Computed values

## ordered Mg0.75Zn0.25O [R-3m, #166], +0.5% [0001] uniaxial strain
PBE+D3(BJ) results
computed smallest direct gap: 3.314 eV

## thallium iodide, free-standing 2D crystal, biaxially strained in plane by +3%
PBE0@PBE results
computed band gap: 4.3 eV

## ordered Ge0.5Si0.5O2 [P321, #150], -2.4% biaxial strain parallel to (0001), zero out-of-plane strain
GGA-PBE results
mean electron effective mass: 0.55 electron masses

## CaCl2 [Fm-3m]
SCAN results
volume: 25 Å³ per atom
experiment: CaCl2 (Pnnm): volume 28.09 Å³/atom (diffraction)

## scandium aluminate [R-3c, #167]
PBE0 results
computed smallest direct gap: 6.548 eV

## sodium hexafluorogallate [Fm-3m, #225]
GGA-PBEsol results
computed smallest direct gap: 5.444 eV

## NbO5V [Pnma, #62]
PBE+U results
lattice constant a: 12.11 Å
lattice constant b: 5.647 Å
lattice constant c: 7.100 Å

## CCu2OV6 [P4/mmm, #123], +3% (001) biaxial strain
GGA-PBE results
volume: 13 Å³ per atom

## ordered Cd0.5Zn0.5GeO3 [R3, #146]
MACE-MPA-0 (machine-learned potential) results
bulk modulus: 97 GPa

## Cu2FN [P-4m2, #115]
GGA-PBE results
remark: without LO-TO splitting
highest zone-center phonon frequency: 642 cm⁻¹

## ordered Cs0.5Li1.5O [P-3m1, #164]
GGA-PBE results
remark: without LO-TO splitting
highest zone-center phonon frequency: 858 cm⁻¹

## NbS8W3 [Pmm2, #25], -1% (010) biaxial strain
vdW-DF-C09 results
remark: doubtful
density of states within about 0.4 eV of the Fermi level: 0.233 states/eV per atom

## MnP2Ru [P21/m, #11], -4.5% biaxial strain parallel to (100), zero out-of-plane strain
r²SCAN results
density of states within about 0.2 eV of the Fermi level: 0.287 states/eV per atom

## Al4HgNi [R-3m, #166]
GGA-PBEsol results
density of states within about 0.2 eV of the Fermi level: 0.317 states/eV per atom

## Ca2NH [P-3m1]
PW91 results
lowest optical phonon at the zone centre (negative if imaginary): 179.3 cm⁻¹

## ordered In0.5Ga0.5P [P-4m2, #115]
r²SCAN results
elastic constant C13: 58.88 GPa
elastic constant C33: 119.8 GPa
elastic constant C44: 54.94 GPa
Poisson's ratio (Hill average): 0.268
Vickers hardness (empirical estimate): 6.513 GPa
longitudinal speed of sound in a polycrystal: 5.529 km/s